Calculated properties

NaLiSe [Pnma, no. 62] | r2SCANh | cell volume per atom 19.4 A^3/atom
K2PdBr6 [Fm-3m, no. 225] | rev-vdW-DF2 | cell volume per atom 29.7 A^3/atom
CsLiHgCl4 [P2] | HSEsol | cell volume per atom 31.3 A^3/atom
K2BeS2 [Ibam, no. 72] | HSE06 | cell volume per atom 23.7 A^3/atom
CsAu2P [P4/nmm, no. 129] | r2SCAN+rVV10 | cell volume per atom 28.4 A^3/atom
MgCr4VS8 [P2/m] | r2SCAN | cell volume per atom 17.4 A^3/atom
BeHBO3 [P21, no. 4] | PBE | cell volume per atom 7.2 A^3/atom
CaEu(CO3)2 [P21/m, no. 11] | r2SCAN | cell volume per atom 12.5 A^3/atom
BiCdO2Cl [P21/m, no. 11] | r2SCAN+rVV10 | cell volume per atom 18.5 A^3/atom [observed: volume = 18.65 Å³/atom (293 K, diffraction)]
Fe2CoSi [R-3m, no. 166] | r2SCAN | cell volume per atom 10.8 A^3/atom
Mg5Ag [P6322, no. 182] | r2SCAN | cell volume per atom 20.7 A^3/atom
Li4Mg2Ru2O9 [C2/m, no. 12] | r2SCAN | cell volume per atom 9.5 A^3/atom